Calculated properties

formula	symmetry	case	functional	remark	result	measured
cubic cesium germanium bromide	-	-	DFT (PBEsol)	-	lowest ω_opt(Γ) (< 0 if imaginary) -36.87 cm⁻¹	-
orthorhombic calcium carbonate	Pnma	ε_biax = -0.8% in the (001) plane	HSE06@PBE	-	theoretical energy band gap 7.0 eV	-
rhombohedral ordered GaTe0.25Se0.5S0.25	R3m	ε_biax = +4.5% in the (0001) plane	r2SCAN+D4	-	theoretical energy band gap 0.4 eV	-
orthorhombic Na3SbAs2I2	Fmm2	-	DFT (PBEsol)	-	lowest ω_opt(Γ) (< 0 if imaginary) -104.4 cm⁻¹	-
monoclinic ordered NiGe0.25Si0.75	Pm	ε_biax = +1% in the (001) plane	GFN1-xTB (tight binding)	doubtful: it relaxed to a cell whose proportions differ from the given one's by over 8%	strain energy 0.872 meV/atom; average in-plane stress (tensile positive) 1.158 GPa	-
La3ScO6	R3	-	DFT (r2SCAN)	doubtful	mh* (harmonic average over directions) 2.304 m0	-
Sb4AlP2As3	I-4m2	-	PET-OMat-S (machine-learned potential)	-	ΔEf 0.2 eV atom⁻¹	-
trigonal Ga2NP	P3m1	uniaxially strained by +2.4% along [0001]	DFT (r2SCAN)	-	avg. transverse strain εT -0.458 %	-
rhombohedral barium titanate	-	-	DFT (PBE)	-	volume per atom 14 A^3/atom	volume = 12.84 Å³/atom (diffraction)
orthorhombic Si7C	Amm2	ε_biax = -1.2% in the (001) plane	DFT (r2SCAN)	-	volume per atom 17 A^3/atom	-
hexagonal MnPbS3	P63mc	-	MACE-MPA-0 (machine-learned potential)	-	volume per atom 20 A^3/atom	-
cubic NbSnBaKO6	F-43m	-	DFT (r2SCAN)	-	ρ_calc 5.966 g/cm³; mean distance to the closest neighbouring atom 2.178 angstrom; a 8.138 angstrom; mean bond length between the Sn site and its 6 nearest neighbours 2.075 angstrom	-
InBiSe2Te	-	free-standing 2D crystal, in-plane εxx = εyy = +1%	PBE0@PBE	doubtful	EA 4.3 eV	-
trigonal MnAuCs2Cl6	P-3m1	-	PET-OMat-S (machine-learned potential)	-	volume per atom 30 A^3/atom	-
monoclinic Nb2VTaO10	Cm	pressurized to 10 GPa	vdW-DF-cx	-	effective mass of electrons 0.70 m0	-
Zn2SSe	P63mc	+3% biaxial strain in the (0001) plane, other dimensions held	DFT (PBE)	-	theoretical energy band gap 1.2 eV	-